KHgP [P63/mmc] by r2SCAN+rVV10 → D_calc 5.56 g cm⁻³, atomisation energy per atom 2.12 eV per atom, electronic DOS g(E_F) 0.017 per eV per atom
Li3RuO4 [I-43m], transition: Néel by r2SCAN fit to orders → MFA antiferromagnetic transition temperature T_N by energy-mapping analysis 34 K, Weiss constant from a fit to ordered spin states -107 K, magnon bandwidth from energy mapping 8 meV [expt.: Li3RuO4 (P2/c): highest magnon energy = 8.5 meV (at 5 K, by inelastic neutron scattering, on a powder)]
NpOsPt intermetallic [Cm, No. 8] by GGA-PBE → net magnetization 1.17 μB per atom
Rb2SiSeS2 [C2/m] by r2SCAN+rVV10 → net magnetization 0.00 μB per atom
cobalt tin antimonide CoSnSb [Pmn2_1, No. 31] by r²SCAN → E_form 0.04 eV per atom
lithium iron chromium oxide Li10Fe5Cr7O26 [P1, No. 1] by r2SCAN+U (remark: the magnetic order is undecided) → net magnetization 0.50 μB per atom
potassium cadmium phosphide K4CdP2 [R-3m, No. 166] by HSE → theoretical energy gap 1.47 eV
trirutile F6LiV2 by r2SCANh → E_form -3.38 eV per atom